Computed values

tetragonal Br1 Cs2 F6 Fe1 (I4/mmm, No. 139) by DFT-HSE06 => volume 20.7 Å³/atom
CuGePSe (R3m) by DFT-PBEsol => volume 20.2 Å³/atom
orthorhombic As1 Ir1 Te1 (Pmn2₁, No. 31) by vdW-DF2 => volume 23.4 Å³/atom
tetragonal W-Au compound WAu₄ (I4/m, No. 87) by DFT-PBEsol => volume 16.6 Å³/atom
monoclinic Mn-Co compound Mn₁₃Co₂ (C2/m, No. 12), at 2.5 GPa by DFT-r2SCAN (remark: doubtful: the cell isn't fully relaxed) => volume 12.8 Å³/atom
Cd5OTe4 (I-4m2), at 2 GPa by DFT-PBEsol => volume 28.2 Å³/atom
monoclinic C₃₄H₂₄Se₂ (C2/c, No. 15) by HSE06+D3(BJ) => volume 9.9 Å³/atom
trigonal C2 Cr1 N2 W3 (P3m1, No. 156) by HISS+SOC => volume 9.5 Å³/atom
α-cristobalite germania (P4₁2₁2, No. 92) by MS2 => volume 14.7 Å³/atom [observed: GeO2 (P42/mnm): volume 9.23 Å³/atom (diffraction)]
monoclinic HfNbCoGe₂ (hafnium niobium cobalt germanide) (C2/m, No. 12), -1% biaxial strain in the (001) plane by DFT-r2SCAN => volume 15.4 Å³/atom
orthorhombic FeHf₂Si₂ (iron hafnium silicide) (Immm, No. 71) by DFT-PBEsol => volume 15.1 Å³/atom
cubic indium (In) (Pa3̄, No. 205) by WC => volume 26.5 Å³/atom [observed: In (I4/mmm): volume 26.14 Å³/atom (diffraction)]
CrPt6P (P4/mmm) by PET-OMat-S (machine-learned potential) => volume 15.1 Å³/atom
Lu3CuO6 (P-1), -1.5% uniaxial strain along [010] by MACE-MPA-0 (machine-learned potential) => volume 12.3 Å³/atom
orthorhombic Pd₅P (palladium phosphide) (Cmme, No. 67) by MACE-MPA-0 (machine-learned potential) => volume 15.2 Å³/atom
PdCu (R-3m) by PET-OMat-S (machine-learned potential) => volume 13.7 Å³/atom [observed: PdCu (Pm-3m): volume 13.34 Å³/atom (diffraction)]